Simulation summary

At the PBE level, ZrTiCu2 (space group P4mm) (remark: doubtful: it includes the strain energy of another functional's geometry) shows a formation energy of -0.08 eV/atom.
At the PBEsol level, CaCd2As2 (space group P-3m1) (on the lattice of CaCd2Sb2) (remark: without LO-TO splitting) shows a highest zone-center phonon of 146 cm-1.
At the PET-OMAD-S (machine-learned potential) level, TiMoCu6 (space group Pmm2) shows a shear modulus (Hill average) of 66.20 GPa, a Young's modulus (Hill average) of 174.9 GPa, a Poisson's ratio (Hill average) of 0.321, a longitudinal speed of sound in a polycrystal of 5.346 km/s, a transverse speed of sound in a polycrystal of 2.746 km/s and an elastic Debye temperature of 395.4 K.
At the CHGNet 0.3.0 (machine-learned potential) level, pyrochlore La2Ti2O7 (+1.5% uniaxial deformation along [110]) shows an energy relative to the unstrained cell of 1.475 meV/atom and a uniaxial stress, positive in tension of 2.357 GPa.
According to PET-MAD-S 1.6 (machine-learned potential), TaVO5 (space group P21/m) (+1.2% biaxial strain parallel to (001)) has a volume of 13.1 Å³/atom. Experiment gives unstrained TaVO5 (Pnma) a volume of 16.19 Å³/atom (diffraction).
According to PET-OMat-S (machine-learned potential), AuLi5Cl6 (space group R3) has a lowest optical phonon at the zone centre (negative if imaginary) of -36.03 cm⁻¹.
According to rev-vdW-DF2, Pd2GeSi (space group P21) (+1.6% biaxial strain in the (001) plane, other dimensions held) has a density of states within about 0.2 eV of the Fermi level of 0.300 states/eV per atom.
At the HSE03 level, ScAlO3 (space group R3c) shows a calculated band gap of 6.38 eV.
According to PBEsol, PtZn (space group P63/mmc) has a density of 13.09 g/cm³, a mean distance to the nearest neighbour of 2.554 Å, a lattice constant a of 3.740 Å, a lattice constant c of 5.454 Å and a mean distance from the Zn site to its 6 nearest neighbours of 2.554 Å.
At the PET-OMat-S (machine-learned potential) level, Lu3Sc5Se (space group P-62m) shows a volume of 24.8 Å³/atom.
At the PBE level, La2Zn17 (space group R-3m) (+0.75% uniaxial deformation along [1-100]) shows a volume of 17.0 Å³/atom. In the lab, unstrained La2Zn17 (R-3m) shows a volume of 16.89 Å³/atom (diffraction).
According to PBEsol, ScZnTlC2 (space group P-4m2) (remark: doubtful) has a density of states within about 0.2 eV of the Fermi level of 0.240 states/eV per atom.
According to PBE, cubic SrSnO3 (+2% strain along [111], no Poisson relaxation) (remark: doubtful) has a hole mass (harmonic mean over directions) of 1.045 m_e.
According to PET-MAD-S 1.6 (machine-learned potential), BaCaGa2Bi2 (space group P2/m) (+1.2% uniaxial deformation along [100]) has an energy relative to the unstrained cell of 0.573 meV/atom and a uniaxial stress, positive in tension of 0.486 GPa.
At the PBEsol level, WSi (space group Cmmm) shows a formation energy of 0.12 eV/atom.
According to PET-OMat-S (machine-learned potential), Co3NiV8 (space group Pm-3m) has a lowest optical phonon at the zone centre (negative if imaginary) of -56.53 cm⁻¹.
At the LDA level, Cd2AgIn (space group F-43m) shows a density of states within about 0.2 eV of the Fermi level of 0.370 states/eV per atom and a mean Fermi velocity of 12.76 10⁵ m/s.
According to LDA, CsAgF2 (space group P4/mmm) has a volume of 19.4 Å³/atom.
At the GW (G₀W₀@PBE) level, AlAs (-0.5% biaxial strain parallel to (001)) shows a calculated band gap of 2.05 eV. In the lab, unstrained AlAs (zincblende, F-43m) shows a band gap of 2.13 eV (300 K, indirect).
According to HSE06@PBE, a free-standing 2D crystal of Sn2SO has a calculated smallest direct gap of 2.135 eV.
At the PBE+D3(BJ) level, FeNbAs2Cl2 (space group P-6m2) (spins alternating (10-10) planes) shows a volume of 18.1 Å³/atom.
According to PBE, VPtTe4 (space group P2/m) (-2% biaxial strain parallel to (001)) has a magnetic moment of 0.28 μB/atom.
According to MACE-MPA-0 (machine-learned potential), InGaScAlO6 (space group Cm) (-0.75% biaxial strain in the (001) plane) has an energy relative to the unstrained cell of 1.240 meV/atom and a mean in-plane stress, positive in tension of -2.196 GPa.
According to PBE, a free-standing 2D crystal of WTe2 (isotropic in-plane strain of +0.8%) has a calculated smallest direct gap of 1.000 eV.
According to PBEsol, ordered Sn0.5Ge0.5 (space group I-4m2) has a density of states within about 0.2 eV of the Fermi level of 0.456 states/eV per atom and a mean Fermi velocity of 12.19 10⁵ m/s.
At the RPBE level, LiNiOS (space group R3m) (pressure: 16 GPa) shows a density of states within about 0.2 eV of the Fermi level of 0.536 states/eV per atom and a mean Fermi velocity of 2.872 10⁵ m/s.
At the r2SCAN level, ReO3-type WO3 (remark: without LO-TO splitting) shows a highest zone-center phonon of 589 cm-1.
At the LDA level, ordered Cd0.5Hg0.5O (space group P4/mmm) shows a density of states within about 0.2 eV of the Fermi level of 0.166 states/eV per atom and a mean Fermi velocity of 3.632 10⁵ m/s.
At the r2SCAN+D3(BJ) level, AuGaSSe (space group Cm) (-0.5% biaxial strain parallel to (001)) shows a lattice constant a of 10.12 Å, a lattice constant b of 4.321 Å, a lattice constant c of 4.084 Å, a density of 7.047 g/cm³, a mean distance to the nearest neighbour of 2.377 Å and a shortest distance from Ga to its first shell of neighbours of 2.320 Å.
At the CHGNet 0.3.0 (machine-learned potential) level, Bi2O2Se (space group I4/mmm) shows an elastic constant C11 of 110.2 GPa, an elastic constant C12 of 79.61 GPa, an elastic constant C13 of 51.20 GPa, an elastic constant C33 of 88.91 GPa and an elastic constant C44 of -15.97 GPa.
According to PBE, Ti3SeS2 (space group P-6m2) (-0.5% uniaxial deformation along [0001]) has an energy relative to the unstrained cell of 0.380 meV/atom and a uniaxial stress, positive in tension of -1.300 GPa.
At the PBEsol level, Pb2ZrGeO6 (space group Amm2) shows a longest distance from Pb to its first shell of neighbours of 2.657 Å.